First-principles data

| formula | space group | case | method | remark | volume [Å³/atom] | experimental value |
|---|---|---|---|---|---|---|
| tetragonal CoTa₂ | I4/mcm, No. 140 | -1% biaxial strain in the (110) plane | r2SCAN+SOC | - | 15.1 | unstrained CoTa2 (I4/mcm): volume 15.49 Å³/atom (diffraction) |
| trigonal Al₂BAs₃ | P3m1, No. 156 | +0.5% uniaxial strain along [0001] | r²SCAN | - | 20.0 | - |
| tetragonal SnCd₂Se₄ | I4̄2m, No. 121 | - | PET-OMat-S (machine-learned potential) | - | 31.2 | - |
| monoclinic Hg₂SnTl₂Te₄ | C2/m, No. 12 | - | GGA-PBEsol | - | 31.5 | - |
| orthorhombic W₂Ni₂TiHf | Imm2, No. 44 | - | PET-OMat-S (machine-learned potential) | - | 15.6 | - |
| alpha-YC₂ | - | +2% biaxial strain in the (001) plane | PET-OMat-S (machine-learned potential) | - | 14.5 | unstrained YC2 (I4/mmm): volume 13.95 Å³/atom (diffraction) |
| Y2AgAl7 | P-4m2 | - | r²SCAN | - | 19.6 | - |
| tetragonal Al₂NaKSi₂ | P4mm, No. 99 | - | r²SCAN | - | 23.3 | - |
| D019 Co₃Mo | - | - | r²SCAN | - | 11.3 | volume 11.69 Å³/atom (diffraction) |
| monoclinic WMoSc₂Mg₂O₈ | C2/m, No. 12 | at 5 GPa | r²SCAN | not the ground state | 11.3 | - |
| delafossite AlAgO₂ | R3̄m, No. 166 | at 6 GPa | DFT-LDA | - | 10.3 | AlAgO2 (P63/mmc) at ambient pressure: volume 11.09 Å³/atom (diffraction) |
| tetragonal NiCaGeSi₂ | I4mm, No. 107 | - | DFT-LDA | - | 16.0 | - |
| BaAg2S2 | I4/mmm | - | r2SCAN-L | - | 22.8 | BaAg2S2 (P-3m1): volume 23.97 Å³/atom (diffraction) |
| cubic Ni₄RuTa | F4̄3m, No. 216 | - | HISS | doubtful | 12.2 | - |
| orthorhombic AlRu₃Ti₄ | Pmmm, No. 47 | - | r²SCAN | - | 14.7 | - |
| stannite Cu2HgGeTe4 | I-42m | - | DFT-LDA | - | 27.6 | - |
| PdAuAgCu | P4mm | - | HSE | - | 15.5 | - |
| tetragonal Sr₂Ca₂SbBiO | I4mm, No. 107 | -2% uniaxial strain along [001] | MACE-MPA-0 (machine-learned potential) | - | 28.6 | - |
| LiSc2AuO2Te2 | P-4m2 | - | r²SCAN | - | 17.9 | - |
| trigonal Ti₆O | P3̄1m, No. 162 | +1% uniaxial strain along [11-20] | GFN1-xTB (tight binding) | - | 15.9 | unstrained Ti6O (P-31m): volume 15.43 Å³/atom (diffraction) |
| Au2CuSn | R3m | - | r²SCAN | - | 18.9 | - |
| monoclinic CdPb₄Te₂Se₃ | Cm, No. 8 | - | r²SCAN | - | 31.0 | - |
| tetragonal ZnCa₂NSb | P4/mmm, No. 123 | - | HSE | - | 20.1 | - |
| BeS | P42/mnm | - | PET-OMat-S (machine-learned potential) | - | 15.2 | - |